formula	space group	case	experiment	theory	remark	result
rhombohedral Al4C3	-	-	formation enthalpy = -208.8 kJ/mol, or -0.3092 eV/atom (298.15 K)	PW91	doubtful: it includes the strain energy of another functional's geometry	formation energy from the elements -0.21 eV/atom
tetragonal Cr2Fe2C	P4/mmm, tetragonal	+1% uniaxial deformation along [001]	-	rev-vdW-DF2	doubtful: the average over energy may be far from the value at the Fermi level itself, and can even change the other way	electronic density of states near the Fermi level (within about 0.2 eV) 0.910 states/eV per atom
trigonal Cd2SeTe	P3m1, trigonal	-	-	PBE	-	calculated minimum direct band gap 0.198 eV
rhombohedral KNaP2O6	R3, rhombohedral	-	-	SevenNet-0 (machine-learned potential)	without LO-TO splitting	highest-frequency Γ mode without LO–TO splitting 853 cm^-1
trigonal Cd2SSe	P3m1, trigonal	-	-	PW91	-	calculated Eg 0.64 eV
BVC2	P63mc	-	-	PBEsol	-	cell parameter a 2.930 angstrom; c 9.450 angstrom; crystal density 4.055 g cm⁻³; average nearest-neighbor distance ⟨dNN⟩ 1.728 angstrom
rhombohedral Bi8Te9	R-3m, rhombohedral	+0.75% biaxial strain parallel to (0001)	unstrained Bi8Te9 (R-3m): volume = 34.02 Å³/atom (diffraction)	PET-MAD-S 1.6+D3(BJ) (machine-learned potential)	-	average volume per atom 35.0 Å³ per atom
orthorhombic Nb3MoRu4	Pmmm, orthorhombic	-	-	PBEsol	-	electronic density of states near the Fermi level (within about 0.2 eV) 1.214 states/eV per atom